Calculated properties

tetragonal BaCaMnCoO₅ in I4/mmm, No. 139, -1% [001] uniaxial strain
functional: r²SCAN
density of states N(E) averaged over approximately EF ± 0.4 eV: 0.211 states/eV per atom
spin polarisation near the Fermi level: -65.86 %
maximum local spin moment: 3.329 μB
E(ε) − E(0): 2.887 meV/atom
tension-positive uniaxial stress: -3.634 GPa

trigonal Be₂PbS₃ in P3̄m1, No. 164
functional: SCAN
density of states N(E) averaged over approximately EF ± 0.2 eV: 0.073 states/eV per atom

orthorhombic Ti₂Co₃NiAl₁₀ in Amm2, No. 38, +0.8% [010] uniaxial strain
functional: HSE
computed band gap: 0.00 eV

monoclinic Li₂CdSiS₂Se₂ in Cc, No. 9
functional: GGA-PBEsol
volume: 21.9 Å^3/atom

C4H21NO6 in P21/m, at 1 GPa
functional: r2SCAN+D4
CBM effective mass: 0.87 m_e

rhombohedral Nb₂GaC in R3̄m, No. 166
functional: HSE
volume: 14.5 Å^3/atom

rhombohedral BaVBr₆ in R3̄, No. 148
functional: GGA-PBEsol
density ρ: 4.983 g/cm3
mean nearest-neighbor separation: 2.571 Å
unit cell dimension a: 9.589 Å
c-axis length: 8.382 Å
average first-shell bond length around the Br site: 2.454 Å

güggenite (MgCu₂O₃), +1% [100] uniaxial strain
functional: GGA-PBEsol
volume: 10.0 Å^3/atom
experiment: unstrained MgCu2O3 (Pmmn): volume = 9.94 Å³/atom (diffraction)

trigonal In₂B₄PSb₅ in P3m1, No. 156
functional: PET-MAD-S 1.6 (machine-learned potential)
ΔHf: 0.29 eV per atom

tetragonal La₃Pt₂N₃P₂ in I4/mmm, No. 139, at the lattice parameters of La₃Ni₂N₃P₂
functional: GGA-PBEsol
computed band gap: 0.00 eV

Ir3Co2 in I4/mmm
functional: r²SCAN
remark: doubtful: two programs disagree under PBEsol
net magnetization: 0.91 Bohr magnetons per atom

orthorhombic Sc₂BiSe in Pmmn, No. 59
functional: GGA-PBEsol
minimum optical phonon frequency ω_min at the Γ point (imaginary modes negative): 33.76 cm^-1

trigonal BaRhSO₆ in P312, No. 149, [0001], [112̄0] shear strain component = +2.25%
functional: PBEsol+DMFT
largest persistent d-electron local moment in the paramagnet: 0.767 μB
largest instantaneous d-electron local moment: 1.398 μB

CrV2Te4 in C2/m
functional: HSE
computed band gap: 0.00 eV

cubic Ir₃GaC in Pm3̄m, No. 221
functional: HSE
ΔHf: 0.24 eV per atom

rhombohedral KPrS₂ in R3̄m, No. 166
functional: HSE
density of states N(E) averaged over approximately EF ± 0.2 eV: 0.652 states/eV per atom
spin polarisation near the Fermi level: 100 %
maximum local spin moment: 2.043 μB

tetragonal BaLa₅O₈ in I4̄, No. 82
functional: SevenNet-0 (machine-learned potential)
remark: doubtful: the cell is unstable against strain in DFT
shear modulus (VRH average): 24.08 GPa
Young's modulus (Voigt–Reuss–Hill average): 66.75 GPa
elastic stiffness c11: 144.0 GPa
elastic stiffness c12: 80.86 GPa
elastic stiffness c13: 70.52 GPa
elastic stiffness c33: 147.1 GPa

cubic La₂BiScSe₆ in Fm3̄m, No. 225, 1 GPa
functional: CHGNet 0.3.0 (machine-learned potential)
volume: 28.3 Å^3/atom

orthorhombic Pb₂SnSTeSe in Cmcm, No. 63
functional: PET-OMat-S (machine-learned potential)
volume: 30.6 Å^3/atom

tetragonal BaHgAsF in P4/nmm, No. 129
functional: GGA-PBEsol
bulk modulus K: 51 GPa

tetragonal SnO₂ in I4̄2d, No. 122
functional: DD-RSH-CAM
computed band gap: 6.69 eV
experiment: SnO2 (phase not stated): band gap = 3.6 eV (bulk, approximate)

rhombohedral Pb₄S₂SeTe in R3m, No. 160, 10% unlike-species pairs, R3m ordering
functional: MS-PBEl
computed band gap: 0.44 eV

tetragonal Ir₆InAl in P4/mmm, No. 123
functional: HSE12s
computed band gap: 0.00 eV

MnCo7 in P4/mmm
functional: GGA-PBEsol
ΔHf: 0.06 eV per atom

W in Im-3m, -2.25% uniaxial strain along [111]
functional: GGA-PBEsol
volume: 15.5 Å^3/atom
experiment: unstrained W (Im-3m): volume = 15.85 Å³/atom (298 K, diffraction)

rhombohedral AgCN in R3m, No. 160
functional: TPSSh
computed minimum direct energy gap: 4.675 eV

triclinic C₃S₈ in P1̄, No. 2, 1.5 GPa
functional: rVV10
remark: without LO-TO splitting
highest Γ-point phonon frequency: 1398 cm^-1

monoclinic NiSe₂ in C2/m, No. 12
functional: GGA-PBEsol
computed band gap: 0.00 eV

rhombohedral NiGeO₃ in R32, No. 155, 88% unlike-species pairs, R32 ordering
functional: PBEsol+DMFT
remark: not the ground state
largest persistent d-electron local moment in the paramagnet: 1.879 μB
largest instantaneous d-electron local moment: 1.913 μB

tetragonal Zn₃BN₃ in P4/mmm, No. 123
functional: HSE
computed band gap: 0.00 eV

orthorhombic In₃Al₂As₃Sb₂ in Imm2, No. 44
functional: mBEEF
computed minimum direct energy gap: 0.523 eV

TiPdGe in P-6m2
functional: GGA-PBEsol
volume: 15.1 Å^3/atom
experiment: TiPdGe (P-62m): volume = 15.52 Å³/atom (293 K, diffraction)